Computed values

| formula | symmetry | system | functional | remark | result | experiment |
|---|---|---|---|---|---|---|
| B3 magnesium telluride | - | - | DFT-r2SCAN | - | V/N 34 A^3/atom | MgTe (P63mc): volume = 33.00 Å³/atom (diffraction) |
| Cu₈Ge₃ | P2₁/m, No. 11 | - | r2SCAN+rVV10, harmonic | - | lowest optical phonon frequency ω_opt(Γ) in r2SCAN (< 0 if imaginary) 46 cm^-1; highest optical phonon frequency at the Gamma point calculated with r2SCAN without LO/TO splitting 239 cm^-1; r2SCAN frequency of the softest cell-doubling mode (imaginary shown as negative) 25 cm^-1; softest unstable phonon frequency calculated with the r2SCAN functional (negative, or 0 if there is none) 0 cm^-1; maximum phonon energy ħω_max (r²SCAN) 239 cm^-1; average phonon frequency (r2SCAN) 147 cm^-1 | - |
| Ca₁₈Ga₁₇SbSe₁₈S₂₇ | P3m1, No. 156 | - | DFT-HSE06 | - | theoretical energy gap including spin-orbit interaction 1.20 eV | - |
| Hf₃Tc₂Pd | P4/mmm, No. 123 | - | DFT-r2SCAN | - | rigidity modulus 83 GPa; modulus of elasticity in tension 217 GPa | - |
| Ta₄ZnB | P4/mcc, No. 124 | (211) surface plane | DFT-r2SCAN | - | workfunction 4.5 eV | - |
| Y3Si6N11 | P4bm | - | DFT-HSE06 | - | theoretical direct gap Eg^dir 4.34 eV | - |
| KCuO | I4/mmm, No. 139 | (110) surface plane | r2SCAN+rVV10 | - | γ_surf 0.4 J/m2 | - |
| Ca₃Y₂Si₃O₁₂ | Ia3̄d, No. 230 | - | DFT-r2SCAN | - | magnetic moment per atom 0.0 μB/atom | - |
| ZrFe₂P₁₂ | C2/c, No. 15 | - | r2SCAN+rVV10 | - | magnetic moment per atom 0.0 μB/atom | - |
| Mg₇PdSc₁₆O₃₂ | P4̄3m, No. 215 | - | r2SCAN0 | - | V/N 12 A^3/atom | - |
| RbC2O2 | C2/m | - | DFT-r2SCAN | - | formation energy per atom -1.1 eV/atom | - |
| Fe₂Co₅ | C2/m, No. 12 | neutral V_{Co} defect, Co-rich | DFT-r2SCAN | - | E_form 1.7 eV | - |
| BaV2O6 | C222 | - | DD-RSH-CAM with spin-orbit coupling | - | theoretical Eg^dir − Eg (DD-RSH-CAM) 0.06 eV | - |
| MgAl₂GeN₄ | I4̄2m, No. 121 | - | DFT-HSE06 | - | Heyd–Scuseria–Ernzerhof (HSE06) bulk modulus B 191 GPa; shear modulus (HSE06) 109 GPa; E (HSE06) 275 GPa | - |
| Ba3AgSn3 | Imm2 | (001) surface | the study of adsorption in HSE06 (starting from r2SCAN+rVV10's structures) | - | COOH adsorption energy (HSE06) -1.26 eV | - |
| Nd2CuO4-type La₂PdO₄ | - | (103) surface plane | DFT-r2SCAN | on (103), next to O and Pd | r2SCAN dissociative adsorption energy of H₂ (adjacent fragments) -2.73 eV | - |
| Ta3Cu2 | I4/mmm | (001) surface | r2SCAN+rVV10 | - | γ_surf 2.6 J/m2 | - |
| kesterite Ag₂ZnGeS₄ | - | - | DFT-r2SCAN | - | mass density 4.66 g cm⁻³; decomposition energy (negative if stable) -19 meV/atom; energy of cohesion 3.33 eV/atom | Ag2ZnGeS4 (tetragonal): density = 4.6799 g/cm³ (calculated from X-ray cell) |
| Mg₇CdZn₈Si₁₆As₃₂ | I4̄, No. 82 | gap: own, wavelength: 589, thickness: 500 | r2SCAN with independent particles and r2SCANh's gap | - | difference in optical absorption threshold between polarizations 0.16 eV; optical absorption coefficient α at 589 nm 0.45 per μm; maximum theoretical power conversion efficiency (PCE) of a solar absorber layer 500 nm thick 16.7 %; ion-clamped dielectric constant within the independent-particle approximation (IPA) 9.41 | - |
| Pr₃Re₂O₉ | P1̄, No. 2 | - | DFT-HSE06 | 4f levels left out | theoretical band-gap energy 1.2 eV | - |
| TbNi₂B₂C | I4/mmm, No. 139 | (112) surface plane, no spin | DFT-r2SCAN | - | γ_surf 1.7 J/m2 | - |
| Cu₇Si₂ | P3̄m1, No. 164 | - | DFT-r2SCAN | - | elongation of the equilibrium crystal habit 1.02; flatness of the equilibrium crystal shape 1; ⟨γ⟩_Wulff 1.31 J/m2; nanoparticle formation energy (size 5 nm) 0.096 eV/atom; equilibrium crystal shape (ECS) sphericity Ψ 0.97 | - |
| U₃Pt₃Sn₄ | I4̄3d, No. 220 | - | DFT-r2SCAN | - | maximum atomic magnetic moment μ_max 2.33 μB; saturation magnetization 0.00 T; Fermi-level spin polarization magnitude 0.00 %; FM stabilisation energy against the most favourable competing order -68 meV per magnetic atom | - |
| Y2MgGe2 | P4/mbm | (310) surface | DFT-PBEsol | - | workfunction 3.7 eV | - |